crystal	symmetry	system	theory	volume [Å³/atom]	measured
YZrSb	P4/nmm	-	GAM	25.5	-
Ge3Si11	R3m	-	Tersoff (force field)	20.6	-
L12 FePd3	-	ε_biax = +3% in the (110) plane	MEAM (force field)	14.7	-
CoC2N2S2	P-1	-	r²SCAN+rVV10	15.2	CoC2N2S2 (C2/m): volume 16.55 Å³/atom (2 K, diffraction)
NaLi2BrI2	I4/mmm	at 4 GPa	r²SCAN+D3(BJ)	23.0	-
CsVS2	C2/c	uniaxial strain ∥ [010]: -2%	GGA-PBEsol	28.6	-
Nb2PtPd	P4/mmm	-	PET-OMat-S (machine-learned potential)	16.5	-
half-Heusler TiIrAs	-	at 8 gigapascals	HSE06	16.3	-